Calculated properties

formula  space group  measured  functional  compression modulus [GPa]
TiMoGeSi3  #99  -  r2SCAN  167
Y5Mg4In17Sn4N30  P3  -  r2SCAN  136
Mg6Si4C4O7  P-3m1  -  r2SCAN  186
Sr2CaMn6O9  Immm  -  r2SCAN+U  118
NiGaAlO4  #91  -  r2SCAN+U+rVV10  225
zinc-blende ZnS  F-43m  bulk modulus = 77.1 GPa  r2SCAN  78
Ba3Bi2O  #63  -  r2SCAN+rVV10  33
Ti3Co2Cd  Fd-3m  -  r2SCAN  138
SrLaAlSiO6  F-43m  -  r2SCAN  217
ZnTiO3  #167  -  r2SCAN+rVV10  225
ZnSc8Ti9N18  #12  -  r2SCAN  250
Mg5SiO4  #166  -  r2SCAN  134